Calculated properties

| crystal | space group | case | method | remark | result | experiment |
|---|---|---|---|---|---|---|
| SiWO5 | No. 107 | P = 10 GPa | HSE06@PBE | - | computed smallest direct gap 3.752 eV | - |
| Cd4Zn4STe7 | Cm | +2% biaxial strain in the (100) plane | MACE-MPA-0+D3(BJ) (machine-learned potential) | - | volume 30.8 Å³ per atom | - |
| Ag2Sn3 | No. 164 | - | PET-OMat-S (machine-learned potential) | doubtful: it relaxed to a cell whose proportions differ from the given one's by over 8% | lowest optical phonon at the zone centre (negative if imaginary) 42.77 cm⁻¹ | - |
| V2MoO8 | - | sheet, +1% uniaxial strain along a shortest lattice vector | r2SCAN | doubtful | ionization energy 8.72 eV | - |
| TiTaSiGe | No. 47 | - | LAK | doubtful: it includes the strain energy of another functional's geometry | formation energy -0.25 eV per atom | - |
| TiMo3CN3 | No. 156 | - | LDA | - | volume 9.6 Å³ per atom | - |
| NaLiGa2Se4 | No. 20 | - | PBEsol | - | lowest optical phonon at the zone centre (negative if imaginary) 19.53 cm⁻¹ | - |
| Ti3VO8 | No. 8 | (001) plane strained biaxially by -0.5% | MACE-MPA-0 (machine-learned potential) | - | energy relative to the unstrained cell 0.498 meV/atom; mean in-plane stress, positive in tension -1.304 GPa | - |
| Fe7Co | No. 10 | uniaxially strained by -2% along [010] | MACE-MPA-0 (machine-learned potential) | - | energy relative to the unstrained cell 3.946 meV/atom; uniaxial stress, positive in tension -5.243 GPa | - |
| TaVC | No. 156 | - | r2SCAN | - | density of states within about 0.2 eV of the Fermi level 0.322 states/eV per atom; mean Fermi velocity 2.903 10⁵ m/s | - |
| PtCd2 | No. 225 | - | r2SCAN+SOC | - | density of states within about 0.2 eV of the Fermi level 0.301 states/eV per atom; mean Fermi velocity 10.63 10⁵ m/s | - |
| CoPdNi2 | Pmm2 | +1.2% biaxial strain in the (010) plane | PBE | - | density of states within about 0.2 eV of the Fermi level 1.415 states/eV per atom; mean Fermi velocity 2.096 10⁵ m/s; spin polarisation near the Fermi level -79.13 %; largest spin moment on one atom 1.817 μB | - |
| lead zirconate titanate 50/50 | No. 123 | - | MACE-MPA-0 (machine-learned potential) | without LO-TO splitting | highest zone-center phonon 749 cm⁻¹ | - |
| HgAl2Se4 | No. 227 | - | PBE | - | lattice constant a 11.00 Å; density 5.693 g/cm³; mean distance to the nearest neighbour 2.607 Å | a = 10.78 Å (diffraction), density = 6.06 g/cm³ (spinel, metastable high-pressure phase, X-ray density) |
| Ni3CoAl6 | No. 156 | - | LDA | - | density of states within about 0.2 eV of the Fermi level 0.375 states/eV per atom | - |
| Mg2CdZnO4 | No. 6 | (001) plane strained biaxially by -0.8% | HSE06@PBE | - | computed band gap 2.68 eV | - |